Calculated properties

We ran DFT (r2SCAN) on rock-salt CdTe in Fm-3m and found that its volume is 28.2 Å³/atom. As measured, CdTe (F-43m) has a volume of 34.01 Å³/atom (diffraction).
We ran DFT (r2SCAN) on trigonal YCu3As2 in No. 164 and found that its volume is 16.2 Å³/atom.
When monoclinic MnZnMo2O8 in No. 3 (1/1 SL) is calculated with SevenNet-0 (machine-learned potential), the volume is 11.7 Å³/atom.
We ran PET-OMat-S (machine-learned potential) on tetragonal NiZn3 in No. 139 and found that its volume is 13.1 Å³/atom.
When ramsdellite-type titanium dioxide is calculated with DFT (r2SCAN), the volume is 11.4 Å³/atom. As measured, it has a volume of 11.43 Å³/atom (diffraction).
When monoclinic HfZrTiRuN4 in No. 10 (1/1 SL) is calculated with PET-MAD-S 1.6 (machine-learned potential), the volume is 10.7 Å³/atom.
We ran hybrid DFT (HSE06) on rhombohedral Ca2La2Zn2Al in No. 160 (4/4 SL) and found that its volume is 29.4 Å³/atom.
When TiTaRuNi3 in R3m is calculated with HSEsol, the volume is 12.8 Å³/atom.
We ran DFT (PBEsol) on orthorhombic MgZnSn2Sb4 in No. 17 (2/2 SL) and found that its volume is 32.6 Å³/atom.
When TiCu5 in Cmmm is calculated with DFT (PBEsol), the volume is 12.2 Å³/atom.
When orthorhombic SrRhNiBiSb in No. 28 (2/2 SL) is calculated with DFT (r2SCAN), the volume is 22.3 Å³/atom.
When tetragonal CsAuS2 in No. 127 is calculated with hybrid DFT (HSE06), the volume is 30.0 Å³/atom.
We ran HISS on TaPd5 in C2/m and found that its volume is 15.0 Å³/atom.
We ran DFT (PBEsol) on cubic HfCu3 in No. 221 and found that its volume is 14.2 Å³/atom.
We ran DFT (r2SCAN) on orthorhombic Ta5Nb5Mn2 in No. 51 (2/2 SL) and found that its volume is 16.8 Å³/atom.
We ran PET-OMat-S (machine-learned potential) on tetragonal MgSnSe2 in No. 123 (3/3 SL) and found that its volume is 24.7 Å³/atom.